formula; symmetry; case; measured; method; remark; result
RbMg4P2Bi; P4/mmm; -; -; PET-OMat-S (machine-learned potential); -; volume per atom 28.0 Å3/atom
Sc2S2O6ClF; Pm; -; -; SevenNet-l3i5+D3(BJ) (machine-learned potential); -; formation energy -2.28 eV/atom
Pt₂Si; I4/mmm; -2% uniaxial strain along [001]; unstrained Pt2Si (I4/mmm): volume 15.49 Å³/atom (diffraction); HSE06; -; volume per atom 15.2 Å3/atom
CuAgZnSiSTe₃; P1; -0.8% biaxial strain in the (001) plane; -; HSE06; -; "longest Ag–neighbour distance in the first coordination sphere 2.766 Å; perpendicular strain ε⊥ along the (001) normal 0.953 %"
Pb₃CdS₂Se₂; R-3m; -; -; PBEsol; -; volume per atom 25.3 Å3/atom
Ag₃Cd₂BiO₆; C2/m; -1% biaxial strain in the (010) plane; -; r2SCAN; -; "electronic density of states near the Fermi level (within about 0.4 eV) 0.187 states/eV per atom; E(ε) − E(0) 2.123 meV per atom; mean in-plane stress (negative in compression) -2.167 GPa"
CdCo₂P₂; I4/mmm; -; -; r2SCAN; -; "a-axis lattice constant 3.867 Å; c-axis length 8.829 Å; D_calc 7.352 g/cc; mean nearest-neighbour distance 2.364 Å; shortest P–neighbor distance in the first coordination shell 2.222 Å; longest P–neighbour distance in the first coordination sphere 2.225 Å"
Cs4Br3I; Cmmm; -; -; GW (G₀W₀@HSE06); -; calculated direct band gap 6.629 eV
SiO₂; P2₁/c; -0.75% biaxial strain in the (100) plane; unstrained SiO2 (P42/mnm): optical gap 8.75 eV (single crystal, 290 K, optical absorption threshold); HSE06; -; calculated direct band gap 7.570 eV
MgCu₃In₂; P-3m1; -; -; r2SCAN; -; (ρλ)_c 11.22 10⁻¹⁶ Ω m²
ordered Ba₀.₇₅Sr₀.₂₅C₂; C2; +1.8% shear strain between [100] and [010]; -; PBEsol; -; "E(ε) − E(0) 0.584 meV per atom; shear stress 0.482 GPa"
LuSbI₆; C2; -; -; PBEsol+D3(BJ); -; volume per atom 35.9 Å3/atom
Mo₂O₃; R-3c; -; -; r2SCAN; -; formation energy -1.87 eV/atom
B2Al2P3Sb; R3m; -; -; HSE06; -; volume per atom 17.2 Å3/atom
Zn7Rh2; P-31m; -; -; optB88-vdW; -; volume per atom 14.2 Å3/atom
ordered SrSi₁.₅Ge₀.₅O₅; P-1; on the lattice of Ca2Si3GeO10; -; PBEsol; without LO-TO splitting; highest optical phonon frequency at Γ 997 1/cm